Computed values

LaScO3 in P3m1 / HSEsol / calculated band gap 4.15 eV [measured: LaScO3 (Pnma): band gap = 6.0 eV (onset of optical conductivity)]
silver(III) oxide in Fdd2, No. 43 / HSE06@PBE / calculated band gap 1.68 eV
YAlGa2N4 in I-4, No. 82, +0.8% uniaxial strain along [001] / HSE06@PBE / calculated band gap 3.21 eV
SnSi2O6 in C2, No. 5 / HSE06@PBE / calculated band gap 5.22 eV
AlVGe2 in R3m, No. 160, at 10 GPa / PBEsol / calculated band gap 0.00 eV
BC2N in Pmm2, No. 25 / MS2 / calculated band gap 2.11 eV [measured: BC2N (phase not stated): band gap = 2.0 eV]
orthorhombic germanium monosulfide, +2.4% biaxial strain in the (100) plane / GW (G0W0@PBE) / calculated band gap 1.78 eV [measured: unstrained GeS (Pnma): band gap = 1.6 eV]
Sc2Tl in P63/mmc, No. 194 / PBE / calculated band gap 0.00 eV
LiHfZr2 in Pmm2 / PBEsol / calculated band gap 0.00 eV
MgGeN2 in P3m1 / HSEsol / calculated band gap 1.23 eV [measured: MgGeN2 (Pna21): band gap = 4.28 eV (film, optical transmittance)]
ScAlB2N4 in Pm, No. 6, -3% uniaxial strain along [001] / mBJ / calculated band gap 2.94 eV
GeBi3SbS7 in P3m1, -1% biaxial strain in the (0001) plane / WC / calculated band gap 0.48 eV
ZnInAlO4 in Imma, No. 74, -1.5% uniaxial strain along [010] / HSE03 / calculated band gap 3.69 eV
Mg3S2Se in Cm, No. 8 / HSE06 / calculated band gap 4.04 eV
IrPtAu2 in P-6m2, No. 187 / LDA / calculated band gap 0.00 eV
SnGe2C2 in R3m, No. 160 / rSCAN / calculated band gap 0.00 eV
WZ aluminum arsenide / GW (G0W0@PBE) / calculated band gap 2.37 eV [measured: AlAs (F-43m): band gap = 2.16 eV (approximate)]
hafnium disulfide, two-dimensional (2D) nanosheet, -1% uniaxial strain along a shortest lattice vector / GLLB-SC / calculated band gap 2.36 eV
α-CsReO4 in I41/amd / vdW-DF / calculated band gap 4.08 eV
K2NaCl3 in I4/mmm, No. 139, -1% biaxial strain in the (001) plane / HSE06@PBE / calculated band gap 6.20 eV
Ca2HfSnO6 in Fm-3m, No. 225, on the lattice of Sr2HfSnO6 / PBE0@PBE / calculated band gap 5.63 eV
cotunnite HfO2 in Pnma, at 3 GPa / PBE0@PBE / calculated band gap 5.84 eV [measured: HfO2 (monoclinic, P21/c) at ambient pressure: band gap = 5.7 eV]
Y4Sb2Te3 in P-43m, at 8 GPa / PBE0 / calculated band gap 0.00 eV
cubic germanium telluride / HSE06 / calculated band gap 0.45 eV [measured: GeTe (R3m): optical gap = 0.5 eV]
LiAgGa2S4 in I-42m, No. 121 / PBEsol / calculated band gap 1.46 eV
In2GaAlSe6 in P-6m2 / LAK / calculated band gap 0.00 eV
cubic CsPbCl3 in Pm-3m, +1.6% biaxial strain in the (111) plane / GW (G0W0@PBE) / calculated band gap 3.15 eV
Ba4Te3Se in Pm-3m, No. 221 / mBJ / calculated band gap 2.35 eV
4H-SnS2 in P63mc / PBE0 / calculated band gap 2.50 eV [measured: band gap = 2.22 eV (4-layer polytype, optical absorption)]
anatase (titanium dioxide), +1% biaxial strain in the (110) plane / PBE0 / calculated band gap 4.33 eV [measured: unstrained TiO2 (anatase, I41/amd): band gap = 3.3 eV]
PbZnI4 in P3m1, +1.2% biaxial strain in the (0001) plane / HSE06@PBE / calculated band gap 2.01 eV
WMoN2 in P-3m1, No. 164, +0.75% shear strain between [1-100] and [0001] / revTPSS / calculated band gap 0.00 eV